Computed values

## YAlF6 [Fm-3m], +3% biaxial strain in the (001) plane
DFT-PBEsol results
static ε_r: 6.1

## 10H-zinc(II) sulfide, +0.75% biaxial strain in the (11-20) plane
DFT-r2SCAN results
static ε_r: 8.6
experiment: unstrained ZnS (F-43m): static permittivity 8.9 (300 K, oscillator fit to infrared reflectivity)